Computed values

Q: What does DD-r2SCANH give for gallium tantalate (GaTaO4) (Cmmm, No. 65) (+3% [100] uniaxial strain)?
A: The calculated Eg is 4.0 eV.
In the lab, unstrained GaTaO4 (P2/c) shows a band gap of 4.61 eV (powder, diffuse reflectance).

Q: What does HSE06 give for NaCd2GaO4 (I-42m, No. 121) (same cell size and shape as AgCd2GaO4)?
A: The calculated Eg is 2.5 eV.

Q: What does DD-RSH-CAM give for Zn4S2SeTe (Pm, No. 6) (+1.6% [100] uniaxial strain)?
A: The calculated Eg is 2.3 eV.

Q: What does AM05 give for Pt5Ni (P4/mmm, No. 123)?
A: The calculated Eg is 0.0 eV.

Task: estimate the GAM result for CsRbS2 (Imm2, No. 44).
Answer: calculated Eg 1.6 eV

Task: estimate the r2SCAN+D3(BJ) result for Sc2Si (P-3m1, No. 164).
Answer: calculated Eg 0.0 eV

Task: estimate the r2SCAN result for SrZnSO5 (C2/c, No. 15).
Answer: calculated Eg 2.2 eV

Q: What does WC give for Hf2N2Se (P-3m1, No. 164)?
A: The calculated Eg is 0.5 eV.

Q: What does r2SCAN give for Cd5Cu (P-3m1)?
A: The calculated Eg is 0.0 eV.

Task: estimate the HSE06 result for Au5Cu (P-3m1, No. 164).
Answer: calculated Eg 0.0 eV

Q: What does HSE12s give for ScZr4Mg (Cmmm)?
A: The calculated Eg is 0.0 eV.

Q: What does vdW-DF3-opt2 give for CaCdAl8O14 (C2, No. 5) (+1.5% [010] uniaxial strain)?
A: The calculated Eg is 3.2 eV.